TiTaRuAl (P4mm), on the lattice of TiTaRuCo; r2SCAN meta-GGA; average nearest-neighbour interatomic distance 2.617 Å; average of the 14 shortest interatomic distances from the Al site 2.858 Å
HgZnF4 (Cmmm); DFT-LDA; calculated smallest direct gap 1.144 eV
Y3InO (Pm-3m); MACE-MPA-0 (machine-learned potential); volume 22 Å3/atom
magnesium aluminate (Imma), -1.2% biaxial strain in the (010) plane; PBE0@PBE; calculated band-gap energy 7.2 eV
ZnSnPAs (I212121), -2% biaxial strain in the (001) plane; PET-MAD-S 1.6 (machine-learned potential); volume 23 Å3/atom
AlB2N3 (Imm2), +1.5% shear strain between [010] and [001]; PBE+D3(BJ); calculated smallest direct gap 3.317 eV
hafnium oxide (P42/nmc); DFT (PBE); volume 11 Å3/atom; vs experimental value: HfO2 (P21/c): volume 11.53 Å³/atom (diffraction)
L12 Pt3Ag; r2SCAN meta-GGA; near-Fermi-level density of states (DOS, window half-width ≈ 0.2 eV) 0.829 states/eV per atom
WMoS3Se, atomically thin sheet; DFT (PBEsol); calculated smallest direct gap 1.791 eV
NiAgCu2 (P21/m), -3% biaxial strain in the (010) plane; DFT (PBEsol); energy difference ΔE with respect to the unstrained lattice 17.24 meV per atom; mean in-plane stress σ_∥ (positive = tensile) -7.347 GPa
NbHfSiGe (Pmmm), on the lattice of NbTiSiGe; DFT (PBE); near-Fermi-level density of states (DOS, window half-width ≈ 0.2 eV) 0.531 states/eV per atom; ⟨v_F⟩ 5.443 10⁵ m/s
YCo4B (P6/mmm), no spin; r2SCAN meta-GGA; near-Fermi-level density of states (DOS, window half-width ≈ 0.4 eV) 1.348 states/eV per atom
InGa7Se4S4 (Cm), +2% uniaxial strain along [010]; PBE+D3; volume 25 Å3/atom
GeSb2Se2Te2, atomically thin sheet, -0.75% uniaxial strain along a shortest lattice vector; DFT-LDA (remark: doubtful); ionization energy 6.1 eV
GeSc2TeS3 (Imm2); DFT-LDA; lattice parameter a 5.332 Å; unit cell dimension b 5.379 Å; lattice constant c 10.36 Å; crystal density 4.318 g/cm3; average nearest-neighbour interatomic distance 2.462 Å; shortest bond length from Te to its first coordination sphere 2.716 Å
Sn3S4Se2 (P-3m1), P-3m1 order with 17% unlike pairs; r2SCAN meta-GGA; calculated band-gap energy 0.8 eV